First-principles data

MoW2S3Se3, sheet
functional: HSE06
computed band gap: 2.18 eV

ordered Hf₀.₅Zr₀.₅Br₄ in P2, no. 3
functional: HSE06@PBE
computed band gap: 4.21 eV

FeTeS in Pmn21, +6.75% shear strain between [001] and [100]
functional: GW (G0W0 from PBE)
computed band gap: 0.69 eV

ordered AlAs₀.₂₅P₀.₇₅ in P4̄3m, no. 215
functional: HSEsol
computed band gap: 1.89 eV

Ga₄P₂AsSb in Pmm2, no. 25
functional: SCAN
computed band gap: 0.45 eV

ordered Hg₀.₅Zn₀.₅Te in R3m, no. 160
functional: PW91
computed band gap: 0.00 eV

ordered PbSe₀.₂₅Te₀.₇₅ in C2/m, no. 12
functional: r2SCAN
computed band gap: 0.99 eV

sphalerite (zinc sulphide), -1% equibiaxial strain in (111)
functional: HSE06
computed band gap: 2.96 eV
experiment: ZnS (sphalerite, F-43m): band gap 3.8 eV (p-type)

aluminium selenide in P3̄m1, no. 164
functional: HSE06@PBE
computed band gap: 1.03 eV
experiment: Al2Se3 (defect wurtzite, P63mc): band gap 3.1 eV (300 K)

Nb₂CN in P4/nmm, no. 129, uniaxially strained by -2.4% along [001]
functional: LAK
computed band gap: 0.00 eV

NiSnH₃ in Cmcm, no. 63
functional: r2SCAN+rVV10
computed band gap: 0.00 eV

CsCl-type cesium iodide in Pm3̄m, no. 221, at a pressure of 3 GPa
functional: TASK
computed band gap: 5.83 eV
experiment: CsI (B2 (CsCl type), Pm-3m): band gap 6.4 eV (at zero pressure)

β-silicon carbide, +0.5% equibiaxial strain in (001)
functional: GW (G0W0 from PBE)
computed band gap: 2.14 eV
experiment: unstrained SiC (β (cubic, 3C), F-43m): band gap 2.3 eV

Cd2SnZnO4 in Amm2, at 4 GPa
functional: LDA
computed band gap: 0.28 eV

Pd₂NiPtGe₄ in Pm, no. 6, -1.6% equibiaxial strain in (001)
functional: PBE
computed band gap: 0.00 eV

Ni3PdGe4 in Pm
functional: PW91
computed band gap: 0.00 eV

cubic BaTiO3 in Pm-3m, -1.6% biaxial strain in the (001) plane
functional: GW (G0W0 from PBE)
computed band gap: 2.99 eV
experiment: unstrained BaTiO3 (Pm-3m): band gap 3.41 eV (thermal gap from high-temperature equilibrium conductivity (above 600 C), conductivity minimum vs PO2)

MnFePd6 in P4/mmm, on the lattice of MnFeNi6
functional: WC
computed band gap: 0.00 eV

Li₆NbAsO₈ in P2, no. 3
functional: HSE06@PBE
computed band gap: 5.18 eV

cubic STO in Pm3̄m, no. 221, at a pressure of 6 GPa
functional: TASK
computed band gap: 2.78 eV
experiment: SrTiO3 (Pm-3m) at ambient pressure: band gap 3.1 eV (powder, diffuse reflectance)

Cs2LiGaCl6 in R-3m, on the lattice of Cs2LiScCl6
functional: HSE06
computed band gap: 4.58 eV

TaVCN in P4/mmm, no. 123
functional: r2SCAN+rVV10
computed band gap: 0.00 eV

ordered Ge₀.₅Si₀.₅O₂ in P6₃, no. 173
functional: RPBE
computed band gap: 4.30 eV

aluminum nitride, uniaxial strain ∥ [112̄0]: -2.4%, transverse dimensions constant
functional: PBE+D3(BJ)
computed band gap: 4.58 eV
experiment: unstrained AlN (2H, P63mc): band gap 6.2 eV (300 K)

D022 NbPd₃ in I4/mmm, no. 139, +0.8% equibiaxial strain in (100)
functional: PBE
computed band gap: 0.00 eV

CdGa₂GeN₄ in I4̄, no. 82, +0.75% equibiaxial strain in (001)
functional: HSE06@PBE
computed band gap: 2.04 eV

Sr₄GeBr₄ in P4̄3m, no. 215, same cell size and shape as Ca₄GeBr₄
functional: PBE0
computed band gap: 1.49 eV

ordered Sn₀.₂Si₀.₈C in Imm2, no. 44, +0.5% equibiaxial strain in (001)
functional: mBJ
computed band gap: 1.72 eV

In₂Ga₂SSe₃ in P3m1, no. 156, at a pressure of 0.5 GPa
functional: HSE06@PBE
computed band gap: 1.31 eV

Ba2ZnMoO6 in Fm-3m, -2.25% biaxial strain in the (001) plane, other dimensions held
functional: HSE06@PBE
computed band gap: 4.06 eV

arsenic(III) oxide in Pccn, no. 56
functional: PBE0
computed band gap: 4.80 eV
experiment: As2O3 (phase not stated): band gap 4.0 eV (approximate value)

Ca₆SiGeO₂ in Imm2, no. 44
functional: HSE06@PBE
computed band gap: 0.82 eV
experiment: Ca6SiGeO2 (alloy, Pnma): band gap 0.84 eV (diffuse reflectance)